DFT results

The (001) face of triclinic RuP₃ (space group P1̄, triclinic) (3.6 Å thick film) was studied in PBEsol, where its calculated energy band gap equals 0.00 eV.

A (0001) surface slab of Cu₄Co (around 10 Å thick, {111} surface in the parent cubic setting, substitutional Fe on the outermost Cu sites) was studied in HSE06, where its calculated energy band gap equals 0.00 eV.

Within HSE12, the (010) surface of Hf3Ti2C2N3 (space group Imm2) (6.7 Å film) is found to have a calculated energy band gap of 0.00 eV.

orthorhombic AlGaNP (space group Pmc2₁, orthorhombic) was studied in HSE06, where its calculated energy band gap equals 1.00 eV.

The (110) face of tetragonal AlRuMo (space group I4mm, tetragonal) (8.3 Å thick film) was studied in HSE06, where its calculated energy band gap equals 0.00 eV.

Within HSE06, monoclinic NiPdSr₂As₄ (space group Pm, monoclinic) is found to have a calculated energy band gap of 0.00 eV.

orthorhombic GaZn₂SrGe (space group Fmm2, orthorhombic) was studied in MS-PBEl, where its calculated energy band gap equals 0.00 eV.

The (11-20) surface of CaPtAl2 (space group R3m) (8.6 Å film) was studied in HSE06, where its calculated energy band gap equals 0.00 eV.

Within HISS+SOC, the (110) surface of RbIO3 (space group Pmn21) (10.9 Å film) is found to have a calculated energy band gap of 5.13 eV. Measurements on bulk RbIO3 (R3m) find an optical gap of 4.0 eV (at an unstated temperature).

The (010) face of orthorhombic GaY₃Se₂ (space group Immm, orthorhombic) (8.6 Å thick film) was studied in r²SCAN+rVV10, where its calculated energy band gap equals 0.00 eV.

orthorhombic Ga₂Rh₂Sr (space group Fddd, orthorhombic) was studied in PBEsol, where its calculated energy band gap equals 0.00 eV.

Within r²SCAN+rVV10, the (101̄1) face of rhombohedral Sn₄CuCo₂ (space group R3̄m, rhombohedral) (7.0 Å thick film) is found to have a calculated energy band gap of 0.00 eV.

A (110) film of MgSbSe2Br (about 11 Å thick (on the ordered crystal's own axes)) was studied in LDA, where its calculated energy band gap equals 1.53 eV.

Within PBEsol, monoclinic Al₂Cu₈PtCo₃ (space group Pm, monoclinic) is found to have a calculated energy band gap of 0.00 eV.

Within HSE06, the (010) face of monoclinic ordered Cd₀.₂Zn₀.₈Se₀.₄Te₀.₆ (space group Cm, monoclinic) (6.3 Å thick film) is found to have a calculated energy band gap of 2.57 eV.

Within HSE06, a (101) surface slab of Al₄AuPd (around 14 Å thick, {111} surface in the parent cubic setting, substitutional In on the outermost Al sites) is found to have a calculated energy band gap of 0.00 eV.

A sheet of Ag2TeI6 (space group P-31m) (4 layers) was studied in HISS+SOC, where its calculated energy band gap equals 1.92 eV.

The (112̄0) face of rhombohedral Al₄CoRhRu₂ (space group R3m, rhombohedral) (8.3 Å thick film) was studied in r2SCAN, where its calculated energy band gap equals 0.00 eV.

Within optB88-vdW, ZrTi3Ta2Ge4 (space group Amm2) is found to have a calculated energy band gap of 0.00 eV.

monoclinic In₃BiS₆ (space group P2₁/m, monoclinic) was studied in HSE06, where its calculated energy band gap equals 2.42 eV.

Within PBEsol+SOC, the (110) face of half-Heusler BiNiHo (4.5 Å thick film) is found to have a calculated energy band gap of 0.00 eV.

Within M06-2X, BaAg2SnS2Se2 (space group C2) is found to have a calculated energy band gap of 3.75 eV.

Within HSE06, triclinic CaPbBa₂Se₃S (space group P1, triclinic) is found to have a calculated energy band gap of 2.73 eV.

Within HSE06, the (100) face of tetragonal Al₂InNP₂ (space group I4̄m2, tetragonal) (9.4 Å thick film) is found to have a calculated energy band gap of 1.24 eV.

Within PBEsol, a (010) surface slab of Rh₃ScY₂ (around 14 Å thick, {110} surface in the parent cubic setting, substitutional Pt on the outermost Rh sites) is found to have a calculated energy band gap of 0.00 eV.

cubic AlPtMnTi (space group F4̄3m, cubic) was studied in PBEsol, where its calculated energy band gap equals 0.24 eV.

Within PBEsol, tetragonal AlW (space group P4/nmm, tetragonal) is found to have a calculated energy band gap of 0.00 eV.

Within PBEsol, Hf2Zr10AlGaSb4 (space group Imm2) is found to have a calculated energy band gap of 0.00 eV.

Within r2SCAN, the (111) face of cubic manganese metal (space group Pm3̄n, cubic) (4.1 Å thick film) is found to have a calculated energy band gap of 0.00 eV. When bulk Mn (P4132) is measured, the band gap is 0 eV (a metal, no gap).

Within HSE06+D3(BJ), monoclinic ordered Ta₀.₅Nb₀.₅S₂ (space group Pm, monoclinic) is found to have a calculated energy band gap of 0.00 eV.

A free-standing 2D crystal of rhombohedral hafnium disulphide (space group R3̄m, rhombohedral) (3-layer slab) was studied in mTASK, where its calculated energy band gap equals 2.19 eV. Experiment gives bulk HfS2 (P-3m1) a band gap of 1.96 eV (indirect).

tetragonal Al₄Co₆NiCu (space group I4/mmm, tetragonal) was studied in PBEsol+DMFT, where its calculated energy band gap equals 0.00 eV.